Calculated properties

With r2SCAN, we obtain for perovskite yttrium chromite a maximum local magnetic moment of 2.34 μ_B, a μ_0M of 0.00 T and an energy gain of the FM state over the most stable alternative spin configuration of -34 meV per magnetic atom. Experimentally, it has an ordered moment of 2.45 μB (orthorhombic perovskite, for Cr, 12 K, neutron powder diffraction). With r2SCAN, we obtain for trigonal Th3SiBi2 (P-3m1) a magnetic moment per atom of 0.00 μ_B/atom. With G0W0 with spin-orbit coupling, we obtain for alpha-arsenic triselenide a calculated bandgap of 2.17 eV. When it is measured, the band gap is 1.8 eV. With r2SCAN, we obtain for BaPb (Cmcm) a K_0 of 27 GPa. With r2SCAN, we obtain for tetragonal MnCoGa (I4mm) a volume per atom of 12.8 A^3/atom. With r2SCAN, we obtain for hexagonal Fe3Rh(10-12) surface (P-6m2) a surface energy per unit area of 1.99 J/m^2. Calculations on delafossite cuprous chromite with G0W0@HSE06 yield a smallest direct QP gap between same-spin bands from one-shot GW on HSE06 of 3.52 eV, a spin splitting of the conduction band edge (HSE06+G0W0) of 0.00 eV, a HSE06+G0W0 band gap of 3.32 eV and a valence band edge spin splitting (HSE06+G0W0) of 0.00 eV. In the lab, it shows a band gap of 3.2 eV. Calculations on L12 FePd3 (Pm-3m) with r2SCAN yield a maximum local magnetic moment of 3.57 μ_B, a μ_0M of 0.902 T, an absolute value of the spin polarization at E_F of 48 % and an energy gain of the FM state over the most stable alternative spin configuration of 87 meV per magnetic atom. In the lab, it shows an ordered moment of 2.73 μB (ordered AuCu3 type, for Fe) and a saturation moment per atom of 1.09 μB (experimental moment per formula unit). Calculations on monoclinic Ca2Ti3O8 (C2/m) with r2SCAN yield a magnetic moment per atom of 0.00 μ_B/atom. Calculations on monoclinic CaLaCrVO6 (Pc) with r²SCAN+U yield a density ρ of 5.55 g/cm3 and a decomposition energy (negative if stable) of 11 meV atom⁻¹. Calculations on tetragonal Cu3SbTe4 (I-42m) with r2SCAN yield a density ρ of 6.13 g/cm3, a decomposition energy (negative if stable) of 11 meV atom⁻¹, a cohesive energy E_c of 3.00 eV per atom and a total density of states (TDOS) at E_F of 0.26 per eV per atom. Calculations on cubic La2O3 (Ia-3) with r²SCAN+U yield a density ρ of 5.87 g/cm3. Experiment gives La2O3 (Ia-3) a density of 5.898 g/cm³ (cubic). Calculations on orthorhombic NbNiB3 (Cmcm) with r2SCAN (remark: the magnetic order is undecided) yield a maximum local magnetic moment of 0.16 μ_B, a μ_0M of 0.05 T and an energy gain of the FM state over the most stable alternative spin configuration of 3 meV per magnetic atom. Calculations on half-Heusler ZrPdGe (F-43m) with r2SCAN yield a volume per atom of 19.2 A^3/atom. Calculations on triclinic Ni7(PO4)6 (P-1) with r²SCAN+U yield a formation energy of -1.86 eV per atom. With r2SCAN, we obtain for K8Sb2Se (P3m1) a density ρ of 2.48 g/cm3, a decomposition energy (negative if stable) of 43 meV atom⁻¹ and a cohesive energy E_c of 2.03 eV per atom. Calculations on ZnAlSbTe (Pmm2) with r²SCAN+rVV10 yield a K_0 of 53 GPa. With r²SCAN+rVV10, we obtain for the (11-26) surface of RbInBr2 (R-3m) (remark: perhaps lowered by a distortion) a surface energy per unit area of 0.19 J/m^2. With r2SCAN, we obtain for cubic ZrV (Fd-3m) a formation energy of 0.06 eV per atom. With r2SCAN, we obtain for ScBC (P63/mmc) a formation energy of -0.66 eV per atom. With G0W0 with the Bethe-Salpeter equation (from r²SCAN), we obtain for orthorhombic Rb7NbAs4 (Pmn2_1) a lowest zero-momentum exciton energy E_X (G0W0/BSE) of 1.61 eV and a calculated binding energy of the exciton associated with the optical gap of 0.47 eV. Calculations on cubic Sm2Zr2O7 (samarium zirconate) (Fd-3m) with HSE06 yield a density ρ of 6.64 g/cm3 and a decomposition energy (negative if stable) of -2 meV atom⁻¹. In experiments on it, the density is 6490 kg/m³. With r2SCAN, we obtain for cubic Sc4FeAl3 (Im-3m) a volume per atom of 18.7 A^3/atom. Calculations on LiSiB (F-43m) with r2SCAN yield a formation energy of 0.23 eV per atom.